Simulation summary

nitrogen substituting for oxygen in amorphous indium gallium zinc oxide (In:Ga:Zn = 2:1:2), at an O site originally bonded to Ga at 1.90 Å, In at 2.04 Å, In at 2.11 Å, Fermi level at the conduction band minimum, against ½N2 and ½O2
functional: DD-PBE0
remark: a learned potential made the glass; not checked against measurements, and a related check on crystals missed; one site in one model
formation energy at charge +1: 5.81 eV
formation energy at charge -1: 3.19 eV

wurtzite Al₀.₇₅Sc₀.₂₅N in which Ca replaces 6.25% of the cations and 2.08% of the N sites are left vacant for charge compensation, stress-free, one quasi-random Al33Sc12Ca3N47 cell, lowest unconstrained path found for polarization reversal in 48 formula units
functional: DFT (LDA)
remark: not checked against measurements
switching barrier Eb: 64.7 meV per formula unit

hexagonal La2O3 [P-3m1], In migration by the interstitial mechanism, path: the lowest for long-range travel within one plane, charge +1
functional: DFT (r2SCAN)
remark: not checked against measurements
migration energy barrier: 0.79 eV

ZnEt2 adsorbed on β-Si3N4(0001) with 6.0 F and 6.0 NH per nm², coverage 0.67 per nm², intact
functional: RPBE-D3//r2SCAN+rVV10
remark: not checked against measurements
Ead (negative values indicate attraction to the surface): -0.51 eV

aqueous cleavage of the Si-Si bond of Si(OSiH3)2(SiH3)-SiH3 (a cluster model of silicon under its native oxide) by water, 3 further explicit waters, in pure water, an alternative to the lowest path found, associative path
functional: ωB97M-V/C-PCM//B3LYP-D4
remark: this method missed its lab check
activation free energy at 25 °C (largest rise from the reactants or any earlier minimum): 107.6 kJ mol⁻¹

gas-phase dissociative electron attachment e⁻ + SiH3CH2SiH2Me → CH3SiH2CH2SiH2 + H⁻, parent molecule: 1,3-disilabutane
functional: CCSD(T)//ωB97X-D3(BJ)
remark: not checked against measurements
thermochemical threshold at 0 K: 3.17 eV

OH-terminated amorphous SiO₂ (4.1 OH nm⁻²), TiCl4 adsorbed on a full inhibitor layer of acetic acid (bound by AcOH + OH* → C2H3O2* + H2O; 3.4 per nm²), less one molecule per cell,, 1.45 nm² cell
functional: r2SCAN+rVV10
remark: one patch of a glass that a learned potential made; the slab has a lower form
d_min(Ti_molecule–O_inhibitor): 2.12 Å
precursor Ti height above the top non-hydrogen atom of the undisturbed layer: 0.6 Å
Q_Bader(adsorbate): -0.07 e

isolated Se adatom on an unsupported hBN monolayer
functional: r2SCAN+rVV10
remark: the conduction band edge is a weakly bound state; such values missed their lab check
(0/-) acceptor level below the conduction band: 2.07 eV

amorphous indium gallium zinc oxide with an atomic ratio of In:Ga:Zn = 1:3:2, In atom (with a share of the trapped electrons; neighbours O at 2.08, 2.15, 2.24 and 2.64 Å; nearest metal Ga at 2.57 Å; 3.81 Å from the defect) at interstitial H (charge -1; as a hydroxyl; nearest metals Zn at 2.4 Å, Zn at 2.5 Å, Zn at 2.8 Å, In at 2.9 Å and Ga at 2.9 Å)
functional: HSE06 ΔSCF on r2SCAN geometries
remark: not checked against measurements; a learned potential made the glass; metals trap two of the electrons, and in HSE06 such forms are almost never as stable as charge +1; without the cell's charged background, about 0.2 eV higher per unit of positive charge
indium 3d core-level binding energy minus its mean value in the film without defects: -0.28 eV

gaseous ZrCl3(OAc), name: (acetato)trichlorozirconium
functional: ωB97M-V without VV10//ωB97X-D3(BJ)
remark: not checked against measurements
orientationally averaged static electronic polarizability: 16.5 Å^3

adsorbed TiF₃ on Si-terminated C54-TiSi₂(111)
functional: r2SCAN+rVV10//rev-vdW-DF2
remark: the same calculation in rev-vdW-DF2 missed its lab check on binding energies
Gibbs adsorption energy within the harmonic approximation at 200 °C and 10 Pa: -0.52 eV
Gibbs adsorption energy within the harmonic approximation at 300 °C and 10 Pa: -0.27 eV
Gibbs adsorption energy within the harmonic approximation at 400 °C and 10 Pa: -0.03 eV

amorphous In-Zn-O with In:Zn = 1:5, O atom (of a hydroxyl; neighbours Zn at 2.04 Å (which has 5 O), In at 2.14 Å (5 O), Zn at 2.14 Å (4 O); H at 1.017 Å; 1.02 Å from the defect) at interstitial H (charge -1; as a hydroxyl; nearest metals Zn at 2.3 Å, Zn at 2.3 Å, In at 2.5 Å, Zn at 2.6 Å and Zn at 2.6 Å)
functional: DFT (r2SCAN)
remark: not checked against measurements; a learned potential made the glass; it may ionize in a larger cell; metals trap two of the electrons, and in HSE06 such forms are almost never as stable as charge +1; includes a lasting rearrangement of the glass; without the cell's charged background, about 0.2 eV higher per unit of positive charge; with the core hole its sign may differ
initial-state oxygen 1s core-electron binding energy minus its mean value in the film without defects: 0.64 eV
O 1s binding energy shift in the initial-state approximation, relative to the same atom without the defect: 0.75 eV

Si–O bond cleavage in Si(OSiH₃)(OH)₂-OSiH₃ (a cluster model of SiO₂) by H₃PO₄ together with H₃O⁺ in aqueous solution, 3 further explicit waters, etchant at 1 mol/L, its parts already together, associative path
functional: ωB97M-V/SMD//B3LYP-D4
remark: this method missed its lab check
activation free energy at 25 °C (largest rise from the reactants or any earlier minimum): 65.1 kJ mol⁻¹
log10 of the per-bond transition state theory rate in s⁻¹ at 25 °C with 1 M preformed etchant complex: 1.4

a-Ga₂O₃, O atom (neighbours Ga at 1.86 Å (which has 5 O), Ga at 1.87 Å (4 O), Ga at 1.90 Å (4 O); 2.38 Å from the defect) at an O vacancy holding one H (charge +1; as H on metal; the missing O was bonded to 4 Ga; nearest metals Ga at 1.8 Å, Ga at 2.1 Å, Ga at 2.2 Å, Ga at 2.3 Å and Ga at 3.4 Å)
functional: LAK on r2SCAN geometries
remark: such values missed their lab check; a learned potential made the glass
NQCC C_Q for ¹⁷O: 7.01 MHz
quadrupolar asymmetry parameter ηQ: 0.15

dissociative ionization channel e⁻ + GeH₂(C₂H₄)(g) → GeH₂⁺(g, loosely bound fragments) + C₂H₄(g) + 2 e⁻
functional: r2SCAN-D4//ωB97X-D3(BJ)
remark: not checked against measurements
thermochemical threshold at 0 K: 9.91 eV

Si-H cleavage reaction between the OH⁻ anion and SiGeSn in aqueous media (cluster model: Si(SiH₃)(SnH₃)(OH)-H), 3 further explicit waters, etchant at 1 mol/L, associative path
functional: ωB97M-V/C-PCM//B3LYP-D4
remark: this method missed its lab check; the change with temperature is unreliable
log10 k (Eyring, per bond, k in s⁻¹, 80 °C, 1 M etchant): 5.7

AlN(0001), with three F for every four top Al atoms, etch step *AlF + *N + HF(g) + H2O(g) → *AlF-F + *N-H + H2O(g) (HF splitting its H-F bond over AlF and N, with H2O as the proton's relay), at a site with one N that starts bonded to Al at 1.91, Al at 1.93, Al at 1.94 and Al at 1.95 Å, 1.00 nm² cell
functional: r2SCAN+rVV10
remark: other bonds change too; the polar slab has an unscreened field; the saddle covers only a later part of the step; charges from the smooth valence density
q_Bader(reacting N) at the TS: -2.29 e
q_Bader(reacting Al) at the TS: 2.42 e
q_Bader(reacting F) at the TS: -0.82 e
q_Bader(reacting O) at the TS: -1.40 e

unpassivated Mo(110) surface, reaction CoCp(CO)2 → Co(C5H5)(CO)* + CO* (dissociative adsorption), 1.12 nm² cell
functional: transition-state theory on r2SCAN+rVV10
remark: this method missed its lab check on barriers
log10 k (s⁻¹) for barrier crossing from the adsorbed state, 100 °C: 9.8
log10 k (s⁻¹) for barrier crossing from the adsorbed state, 200 °C: 10.5
log10 k (s⁻¹) for barrier crossing from the adsorbed state, 300 °C: 11.0
log10 k (s⁻¹) for barrier crossing from the adsorbed state, 400 °C: 11.4

aqueous conversion of [Fe(C2H3O3)(H2O)4]²⁺ (octahedral, sextet, ligand bound by 1 alcohol O and 1 carboxyl O, protonated at carboxyl O) to [Fe(C2H3O3)(H2O)5]²⁺ (octahedral, sextet, ligand bound by 1 alcohol O, protonated at carboxyl O), balanced by liquid water; ligand, in any protonation state: glycolate
functional: LC-ωPBE-D3(BJ)/SMD//B3LYP-D4 with no outer waters
remark: not checked against measurements
standard Gibbs free energy change at 25 °C: 13.9 kJ mol⁻¹

amorphous In-Ga-Zn oxide (In:Ga:Zn = 5:1:3), Zn atom (bonded to 4 O; 2.69 Å from the defect) at an O vacancy (charge +2; the missing O was bonded to 3 In and 1 Zn; nearest metals In at 2.3 Å, In at 2.7 Å, Zn at 2.7 Å, In at 2.8 Å and In at 3.4 Å)
functional: DFT (r2SCAN)
remark: not checked against measurements; a learned potential made the glass; includes a lasting rearrangement of the glass; without the cell's charged background, about 0.2 eV higher per unit of positive charge; with the core hole its sign may differ
initial-state zinc 1s core-electron binding energy minus its mean value in the film without defects: 0.09 eV
Zn 1s binding energy shift in the initial-state approximation, relative to the same atom without the defect: 0.15 eV

SiCl2 adsorbed on Si-terminated ZrSi2(021) (axes c < a < b)
functional: rev-vdW-DF2
shortest bond between an Si atom of the adsorbate and an Si atom of the surface: 2.40 Å
d(Si_ads–Zr_surf), shortest: 3.29 Å
longest Cl–Si bond in the adsorbed species: 2.11 Å

AlB2-type niobium diboride
functional: RPBE//rev-vdW-DF2
remark: not checked against measurements
formation energy from the elements: -0.7 eV/atom
experiment: formation enthalpy -251 kJ/mol

[MoO₂(C₂H₂O₄)(C₂O₄)(OH)]⁻(aq), octahedral, singlet, ligand bound by 3 carboxyl O, protonated at carboxyl O ×2; ligand, in any protonation state: oxalate
functional: ωB97M-V/SMD//B3LYP-D4 with 12 explicit outer waters
net intrinsic atomic orbital charge of the outer-sphere water molecules: -0.06 e

Si-N bond scission by aqueous H₃PO₄ in Si(NH₂)F₂-N(SiH₃)₂ (a model cluster for Si3N4), 3 further explicit waters, etchant at 1 mol/L, associative path
functional: ωB97M-V/SMD//B3LYP-D4
remark: this method missed its lab check; in ωB97M-V/SMD it lies below a neighboring minimum, so is no barrier from that side
G(TS2, 2 H transfers) − G(separated reactants) at 25 °C: 23.4 kJ mol⁻¹

gaseous Ga(CF3)3
functional: PBE0-D3(BJ)
μ: 0.01 D
orbital energy of the HOMO: -9.35 eV
calculated E_gap (HOMO-LUMO): 6.33 eV
zero-point vibrational energy (ZPVE): 107.0 kJ mol⁻¹
S°_298: 505 J/(mol K)
harmonic ν̃ of the most intense IR band: 1175 cm^-1

unsupported 6-cation-layer (010) slab cleaved from ferroelectric o-Hf₀.₅Zr₀.₅O₂ (Pca21), polar axis c, Hf and Zr in alternate planes, with 1 NH3 taken up on each face per 27 Å² cell
functional: r2SCAN+rVV10
remark: not checked against measurements
Δd_1,2/d_bulk (cation layers counted from the surface, average of both surfaces): -3.0 %
Δd_2,3/d_bulk (cation layers counted from the surface, average of both surfaces): 0.2 %
Δd_3,4/d_bulk (cation layers counted from the surface, average of both surfaces): -0.7 %

breaking of the Al-O bond by H₃PO₄(aq) in aluminum silicate modeled as the cluster Al(OH)₂(H₂O)-OSi(OH)₃, 3 further explicit waters, etchant at 1 mol/L, a path on which the metal first binds the new group
functional: r2SCAN-D4/SMD//B3LYP-D4
remark: this method missed its lab check; includes the metal's uptake of water; the metal may hold too few waters; forms with a further bridge, which can be much lower, were left out
IM3 free energy (ΔG) measured from the separate reactants at 25 °C with a new group other than water attached to the metal before bond cleavage: -27.0 kJ mol⁻¹
free energy of the Al–O bond-breaking transition state TS4 relative to the isolated reactants at 25 °C: -16.2 kJ mol⁻¹
ΔGPC relative to isolated reactants (T = 25 °C): -38.6 kJ mol⁻¹

gas-phase reaction SnH2(NMe3) → SnH2 + NMe3
functional: a collision-limit estimate on CCSD(T)//PBE0-D3(BJ)
remark: not checked against measurements
common logarithm of an upper bound on the high-pressure-limit rate constant in s⁻¹ at 200 °C: 5.8
common logarithm of an upper bound on the high-pressure-limit rate constant in s⁻¹ at 300 °C: 7.7
common logarithm of an upper bound on the high-pressure-limit rate constant in s⁻¹ at 400 °C: 9.1

β-ZrF4(100) with one added ZrF4 unit, reaction Zr* + 4 F* + Zn(C2H5)2(g) → ZrF3(C2H5)(g) + ZnF(C2H5)(g) at the added Zr atom (originally bonded to 6 F), 1.54 nm² cell
functional: ωB97M-V//r2SCAN+rVV10
remark: r2SCAN+rVV10 missed its lab check on which materials etch
overall reaction energy, normalised to the number of atoms removed: 3.19 eV

rhombohedral PZT 50/50 [R3m, no. 160], substitutional molybdenum on the titanium site
functional: DD-RSH-CAM
remark: a charge may not be stable; the carriers may be the host's own; a further charge may be stable
lowest thermodynamically stable charge state: -2 e

gas-phase dissociative ionization e⁻ + AlCl2(dmp) → AlCl2⁺ + dmp + 2 e⁻, dmp: 3-dimethylaminopropyl
functional: ωB97M-V//ωB97X-D3(BJ)
remark: not checked against measurements
thermochemical threshold at 0 K: 12.59 eV

orthorhombic disilicon dinitride oxide [Cmc2₁, no. 36], pair made of substitutional phosphorus on the silicon site and substitutional carbon on the nitrogen site, charge 0
functional: DFT (r2SCAN)
remark: such values missed their lab check
initial-state chemical shift of the nitrogen 1s binding energy for one atom 3.1 Å from the centre of the defect, referenced to the perfect lattice: -0.17 eV
initial-state chemical shift of the oxygen 1s binding energy for one atom 3.2 Å from the centre of the defect, referenced to the perfect lattice: -0.24 eV
initial-state chemical shift of the silicon 2p binding energy for one atom 3.4 Å from the centre of the defect, referenced to the perfect lattice: 0.32 eV
ΔEB(N 1s) relative to the perfect crystal (initial state, mean of 2 atoms 3.6 Å from the defect centre): -0.20 eV
initial-state Si 2p core-level binding-energy shift relative to the perfect crystal (single atom 3.6 Å from the defect center, lower value of the 2 inequivalent sites at that distance): 0.18 eV
initial-state chemical shift of the silicon 2p binding energy, referenced to the perfect lattice, for the atom with the higher value of 2 distinct kinds lying 3.6 Å from the centre of the defect: 0.24 eV